Computed values

formula	symmetry	theory	remark	formation energy [eV/atom]	measured
O<sub>2</sub>SnZn	#99	PBE+D3(BJ)	-	-1.13	-
copper indium sulfide	#166	r2SCAN meta-GGA	-	-0.47	CuInS2 (I-42d): formation enthalpy = -222 kJ/mol (give or take 0.034, from 902 to 1,110 K, by Knudsen-cell mass spectrometry)
Ca<sub>3</sub>Cu<sub>8</sub>	#229	MACE-MPA-0 (machine-learned potential)	-	-0.12	-
Ba2RuSnO6	P4/mmm	GGA-PBE	-	-1.92	-
BaSrHf2O6	Fm-3m	MACE-MPA-0 (machine-learned potential)	-	-3.52	-
niobium nitride	#186	GGA-PBE	-	-0.79	NbN (phase not stated): formation enthalpy = -59 kcal/mol (298 K)
Ge<sub>5</sub>Si<sub>5</sub>Ta<sub>2</sub>W<sub>3</sub>	#8	DFT-LDA	doubtful: it includes the strain energy of another functional's geometry	-0.27	-
Ag<sub>4</sub>BeO<sub>6</sub>	#166	GGA-PBEsol	doubtful: it includes the strain energy of another functional's geometry	-0.41	-